hcp Tl | HSEsol | elastic constant C33: 64.2 GPa | elastic constant C44: 10.2 GPa | elastic constant C66: 4.3 GPa [expt.: C33 52.8 GPa (single crystal, 300 K), C44 7.26 GPa (hexagonal, single crystal, 300 K, adiabatic), C66 2.7 GPa (hcp, 300 K)]
cubic BP | LAK | elastic constant C33: 369 GPa | elastic constant C44: 204 GPa | elastic constant C66: 204 GPa [expt.: C44 160 GPa (zincblende, 298 K, Brillouin scattering)]
akimotoite (MgSiO3) | PBE0 | elastic constant C33: 375 GPa | elastic constant C44: 106 GPa | elastic constant C66: 156 GPa [expt.: C33 382 GPa (ilmenite, single crystal), C44 106 GPa (ilmenite, single crystal), C66 152 GPa (ilmenite, single crystal)]
otavite (CdCO3) | optB86b-vdW | elastic constant C33: 99.9 GPa | elastic constant C44: 34.5 GPa | elastic constant C66: 44.2 GPa
galaxite (MnAl2O4) | r2SCAN+U | elastic constant C33: 273 GPa | elastic constant C44: 112 GPa | elastic constant C66: 112 GPa [expt.: C44 124.9 GPa (single crystal, Brillouin scattering)]
zinc-blende HgSe | optB88-vdW | elastic constant C33: 52.2 GPa | elastic constant C44: 18.1 GPa | elastic constant C66: 18.1 GPa [expt.: C44 22 GPa (cubic)]
geikielite (MgTiO3) [R-3, no. 148] | AM05 | elastic constant C33: 263 GPa | elastic constant C44: 78.2 GPa | elastic constant C66: 92.9 GPa
YBCO (Ba2YCu3O7) | optB86b-vdW | elastic constant C33: 167 GPa | elastic constant C44: 53.8 GPa | elastic constant C66: 87.7 GPa